DFT results

Calculations on Mo3ReS8 in P-6m2 (-1% uniaxial strain along [11-20]) with GFN1-xTB (tight binding) yield an atomic volume of 17.7 Å³ per atom.
Calculations on InNbTe4 in Imma with r²SCAN yield an atomic volume of 32.3 Å³ per atom.
Experiment gives unstrained NbO2 (I41/a) a volume of 11.72 Å³/atom (diffraction). Calculations on niobium dioxide in I4_1/amd (-3% biaxial strain in the (001) plane) with GGA-PBE yield an atomic volume of 11.5 Å³ per atom.
Calculations on Ca2TiNbO6 in P4/mmm with SevenNet-l3i5 (machine-learned potential) yield an atomic volume of 12.6 Å³ per atom.
With MACE-MPA-0 (machine-learned potential), we obtain for Nb6WC2N5 in P3m1 (+1% biaxial strain in the (0001) plane) an atomic volume of 11.1 Å³ per atom.
Calculations on BaSrSb4O12 in P2/m (+2.25% uniaxial strain along [100]) with MACE-MPA-0 (machine-learned potential) yield an atomic volume of 15.9 Å³ per atom.
Measurements on unstrained CsHgF3 (Pm-3m) find a volume of 19.09 Å³/atom (diffraction). With GGA-PBE, we obtain for cubic perovskite CsHgF3 (-1.2% biaxial strain in the (001) plane) an atomic volume of 20.4 Å³ per atom.
Calculations on ZrBrCl in P4/nmm with GGA-PBE yield an atomic volume of 23.1 Å³ per atom.
In experiments on Rb2Se5 (P212121), the volume is 32.22 Å³/atom (diffraction). With GGA-PBE, we obtain for Rb2Se5 in P2_12_12_1 an atomic volume of 35.8 Å³ per atom.
With LDA, we obtain for GeSi5C6 in P3m1 (-1.5% uniaxial strain along [11-20]) an atomic volume of 10.4 Å³ per atom.
Calculations on TiPdSi4 in F222 (at 20 GPa) with GGA-PBEsol yield an atomic volume of 12.5 Å³ per atom.
Calculations on BaSrRu2O6 in Imm2 with MACE-MPA-0 (machine-learned potential) yield an atomic volume of 13.0 Å³ per atom.